Computed values

1. rocksalt ZrN [Fm$\bar{3}$m], +1.2% isotropic strain within the (001) plane: LDA+SOC D(E) averaged from about 0.2 eV below to about 0.2 eV above E$_F$ 0.332 states/eV per atom, average Fermi velocity 10.16 10⁵ m/s
2. NiCuAl [P3m1]: AM05 D(E) averaged from about 0.2 eV below to about 0.2 eV above E$_F$ 0.538 states/eV per atom, average Fermi velocity 4.864 10⁵ m/s
3. LaZn [Pm$\bar{3}$m]: GGA-PBE D(E) averaged from about 0.2 eV below to about 0.2 eV above E$_F$ 1.070 states/eV per atom, average Fermi velocity 3.928 10⁵ m/s
4. L12 HfIr$_3$, +2.4% isotropic strain within the (001) plane: GGA-PBEsol D(E) averaged from about 0.2 eV below to about 0.2 eV above E$_F$ 0.687 states/eV per atom, average Fermi velocity 5.096 10⁵ m/s, unscreened plasma energy averaged over polarisation directions 6.090 eV, ω$_p$ (basal plane) 5.989 eV, unscreened plasma frequency along c 6.286 eV, directionally averaged resistivity–mean free path product 7.928 10⁻¹⁶ Ω m²
5. Ta$_3$Ag [Pm$\bar{3}$m]: PBE+SOC D(E) averaged from about 0.2 eV below to about 0.2 eV above E$_F$ 1.210 states/eV per atom, average Fermi velocity 3.475 10⁵ m/s
6. alpha-YC$_2$, P = 6 GPa: r²SCAN+SOC D(E) averaged from about 0.2 eV below to about 0.2 eV above E$_F$ 0.234 states/eV per atom, average Fermi velocity 9.926 10⁵ m/s
7. CrB-type NiB, P = 6 GPa: revPBE D(E) averaged from about 0.2 eV below to about 0.2 eV above E$_F$ 0.279 states/eV per atom, average Fermi velocity 4.818 10⁵ m/s
8. Ta$_2$RhAl$_5$ [P4/mmm]: GGA-PBE D(E) averaged from about 0.2 eV below to about 0.2 eV above E$_F$ 0.592 states/eV per atom
9. fcc Al, +0.5% isotropic strain within the (110) plane: r²SCAN D(E) averaged from about 0.2 eV below to about 0.2 eV above E$_F$ 0.368 states/eV per atom, average Fermi velocity 14.94 10⁵ m/s, unscreened plasma energy averaged over polarisation directions 12.38 eV, directionally averaged resistivity–mean free path product 5.316 10⁻¹⁶ Ω m²; vs measured: unstrained Al (Fm-3m): plasma energy = 12.5 eV (by fitting optical data), product of resistivity and mean free path = 7.6 10⁻¹⁶ Ω m² (single crystal, by Fuchs' model, residual resistivity against thickness)
10. SnAl$_2$C$_2$ [P$\bar{3}$m1]: r²SCAN D(E) averaged from about 0.2 eV below to about 0.2 eV above E$_F$ 0.227 states/eV per atom
11. B2 ScCd: AM05 D(E) averaged from about 0.2 eV below to about 0.2 eV above E$_F$ 1.049 states/eV per atom, average Fermi velocity 3.325 10⁵ m/s
12. Ir$_3$Si [Pm$\bar{3}$m], lattice fixed to that of Ni$_3$Si: AM05 D(E) averaged from about 0.2 eV below to about 0.2 eV above E$_F$ 0.666 states/eV per atom